DFT results

r2SCAN+rVV10 run on NaInGeSe4 in I-4 finished: separation between the STH level and the top of the valence band = 0.63 eV, self-trapping energy EST of a hole = 0.21 eV
r²SCAN run on copper sulfide (CuS₂) in Pnnm finished: volume = 16.4 Å3/atom; vs experimental value: CuS2 (P21): volume 15.50 Å³/atom (293 K, diffraction)
r²SCAN run on LiGdP₄O₁₂ in C2/c (remark: the magnetic order is undecided) finished: magnetization M = 0.39 μB/atom
r2SCANh run on lithium copper molybdenum oxide (LiCu₁₅Mo₈O₃₂) in C2 finished: ΔEf = -1.41 eV/atom
r2SCAN+rVV10 run on super-Cmcm InSb finished: theoretical density = 7.03 g/cm3, decomposition energy ΔEd (compound minus competing phases) = 136 meV atom⁻¹, cohesive energy Ec = 2.79 eV/atom, total density of states (TDOS) at EF = 0.32 per eV per atom; vs experimental value: InSb (F-43m): cohesive energy 523 kJ/mol; InSb (zincblende, F-43m): density 5774 kg/m³, or 5.774 g/cm³ (300 K)
r2SCAN+rVV10 run on CaGd2Te4 in C2/m finished: shear modulus μ = 21 GPa, Young's modulus = 51 GPa
HSE06, as a correction to r2SCAN+rVV10 run on AlSiTe in R-3m, (0001) surface plane finished: ionisation potential at the HSE06 level = 4.79 eV, electron affinity χ calculated with HSE06 = 3.33 eV
optB86b-vdW run on SiTe in Cmc2₁ finished: theoretical density = 4.58 g/cm3, decomposition energy ΔEd (compound minus competing phases) = 42 meV atom⁻¹
the study of doping limits (r2SCAN, against HSE06's band edges) run on KSi₃As₃ in Pbam finished: n-type pinning energy below the CBM = 0.06 eV, p-type doping limit relative to the valence band maximum = -0.16 eV, min(n-type doping limit below CBM, p-type doping limit above VBM) = -0.16 eV
r2SCAN+rVV10 run on gold indium molybdenum selenide (Au₃In₂₀MoSe₃₂) in Cm finished: theoretical density = 5.85 g/cm3, decomposition energy ΔEd (compound minus competing phases) = 86 meV atom⁻¹, cohesive energy Ec = 3.36 eV/atom, total density of states (TDOS) at EF = 0.00 per eV per atom
revTPSS run on SrMgAg₅ intermetallic in I-4m2 finished: ΔEf = -0.16 eV/atom
r2SCAN+rVV10 run on zirconium boride (ZrB₁₂) in Fm-3m, (210) surface plane finished: specific surface energy = 3.14 J m⁻²